Calculated properties

AlB2N3 (Imm2), +0.75% shear strain between [010] and [001]; HSE06@PBE; computed direct band gap: 4.728 eV
InGa2Al2As5 (Cm); PBE; lattice constant a: 13.66 Å; unit-cell parameter b: 4.123 Å; unit-cell parameter c: 10.11 Å; density ρ: 4.574 g/cc; nearest-neighbor distance averaged over all atoms: 2.500 Å; β (conventional cell): 119.4 deg
monoclinic ordered Hf₀.₅Ti₀.₅O₂ (Pc, monoclinic); r²SCAN0; computed direct band gap: 5.590 eV
tetragonal RbLi₂SrSe₄ (I4mm, tetragonal); PET-OMat-S (machine-learned potential); bulk modulus K: 32 GPa
orthorhombic InAlPSb (Pmm2, orthorhombic), +2.4% uniaxial strain along [001]; PBEsol+D3(BJ); wavenumber of the lowest-lying optical phonon at the Brillouin zone centre (negative if imaginary): 59.94 cm^-1
PbZrO3 (Amm2), -1.5% biaxial strain in the (100) plane; PBEsol; wavenumber of the lowest-lying optical phonon at the Brillouin zone centre (negative if imaginary): -90.00 cm^-1
MgGeCS (Pmm2); PET-MAD-S 1.6 (machine-learned potential) (remark: without LO-TO splitting); highest-frequency Γ mode without LO–TO splitting: 692 cm^-1
hexagonal WSi₂ (P6/mmm, hexagonal); rSCAN (remark: doubtful); average Fermi velocity: 7.712 10⁵ m/s
orthorhombic Co₃Cu (Cmmm, orthorhombic); EAM (force field); isotropic shear modulus μ (Hill approximation): 62.08 GPa; VRH Young's modulus: 165.7 GPa; Poisson's ratio νH in the Hill approximation: 0.334; polycrystalline P-wave velocity: 5.313 km s⁻¹; polycrystalline shear wave velocity: 2.651 km s⁻¹; Debye characteristic temperature from elastic data: 394.6 K
hexagonal CoRu (P6₃/mmc, hexagonal); r2SCAN; density ρ: 10.67 g/cc; nearest-neighbor distance averaged over all atoms: 2.576 Å; lattice constant a: 2.628 Å; unit-cell parameter c: 8.328 Å; mean Ru-site bond distance (CN = 12): 2.602 Å
hexagonal WSTe (P6₃mc, hexagonal); PBEsol; computed band gap Eg: 0.46 eV
PbGeSe₂Te, two-dimensional structure; r2SCAN; N(E) within ~0.2 eV of EF: 0.658 states/eV per atom
cubic Cs₂SnBr₆ (Fm-3m, cubic), on the lattice of Cs2SnI6; MACE-MPA-0 (machine-learned potential); isotropic shear modulus μ (Hill approximation): 1.70 GPa; VRH Young's modulus: 4.10 GPa; stiffness matrix element C11: 4.50 GPa; stiffness matrix element C12: 1.24 GPa; stiffness matrix element C44: 1.75 GPa; Poisson's ratio νH in the Hill approximation: 0.205
rock-salt MgS, -2% biaxial strain in the (001) plane; PBEsol; reciprocal of the direction-averaged inverse hole effective mass: 0.474 m0; E(ε) − E(0): 8.196 meV atom⁻¹; average in-plane normal stress (+ tensile, − compressive): -3.929 GPa
monoclinic YScSi₂O₇ (C2, monoclinic), +1% biaxial strain in the (010) plane; GW (G₀W₀@PBEsol); computed band gap Eg: 7.36 eV
AlGaN2 (P3m1); HSE06; computed band gap Eg: 4.01 eV
SbVSe4, sheet, +1.6% uniaxial strain in its plane, at right angles to a shortest lattice vector; PBEsol; N(E) within ~0.2 eV of EF: 0.472 states/eV per atom; spin polarisation of the electronic states near the Fermi level: 39.23 %; maximum site-projected spin moment: 0.412 μB; E(ε) − E(0): 1.009 meV atom⁻¹; uniaxial membrane stress (negative in compression): 0.751 N/m
EuMnO2 (R-3m), +1% biaxial strain in the (0001) plane; PBE (remark: not the ground state; doubtful); N(E) within ~0.2 eV of EF: 0.959 states/eV per atom; spin polarisation of the electronic states near the Fermi level: 63.34 %
SnPtSe₄, two-dimensional structure, +0.5% biaxial strain in its plane; r2SCAN; computed band gap Eg: 1.08 eV
hexagonal Mn₆IrPd (P-6m2, hexagonal); MACE-MPA-0 (machine-learned potential); stiffness matrix element C44: 57.47 GPa; Poisson's ratio νH in the Hill approximation: 0.017; polycrystalline P-wave velocity: 3.934 km s⁻¹; polycrystalline shear wave velocity: 2.757 km s⁻¹; Debye characteristic temperature from elastic data: 384.0 K
Ag (Fm-3m); PBEsol+SOC; mean atomic volume: 16.6 Å3/atom; vs observed: volume 16.87 Å³/atom (diffraction)
cubic FePtNi₆ (Fm-3m, cubic); MACE-MPA-0 (machine-learned potential); wavenumber of the lowest-lying optical phonon at the Brillouin zone centre (negative if imaginary): 100.7 cm^-1
orthorhombic ordered BaSi₁.₅Ge₀.₅ (Imm2, orthorhombic), -1.5% uniaxial strain along [010]; r2SCAN; N(E) within ~0.2 eV of EF: 0.304 states/eV per atom
orthorhombic Pb₂ZrSnO₆ (Amm2, orthorhombic); RPBE (remark: doubtful: it includes the strain energy of another functional's geometry); configurational energy (Pmm2 ordering taken as zero): -8.396 meV atom⁻¹
rhombohedral MgMn₄O₈ (R-3m, rhombohedral); PBEsol; N(E) within ~0.4 eV of EF: 0.382 states/eV per atom; spin polarisation of the electronic states near the Fermi level: -91.77 %; maximum site-projected spin moment: 2.147 μB
trigonal Ge₆Si₅C (P3m1, trigonal), -1.6% biaxial strain in the (11-20) plane; GFN1-xTB (tight binding); N(E) within ~0.4 eV of EF: 0.150 states/eV per atom
tetragonal NbCoNiAl (P4mm, tetragonal); PBE; magnetization M: 0.02 μB/atom
AlCu (Pm-3m), at 6 GPa; AM05; mean atomic volume: 12.4 Å3/atom; vs observed: AlCu (C2/m) at ambient pressure: volume 14.03 Å³/atom (diffraction)
monoclinic ordered PdGe₀.₂₅Si₀.₇₅ (Pm, monoclinic), -1% biaxial strain in the (010) plane; r2SCAN; mean atomic volume: 15.0 Å3/atom
cubic CsPbF3 (Pm-3m); PBE; formation energy from the elements: -2.52 eV/atom
trigonal ordered WS₀.₇₅Se₁.₂₅ (P3m1, trigonal), +1.5% biaxial strain in the (0001) plane; GFN1-xTB (tight binding); E(ε) − E(0): 5.314 meV atom⁻¹; average in-plane normal stress (+ tensile, − compressive): 3.056 GPa
rhombohedral HfZr₂Nb₂N₅ (R3m, rhombohedral), -1.6% biaxial strain in the (0001) plane; PBE; mean atomic volume: 11.3 Å3/atom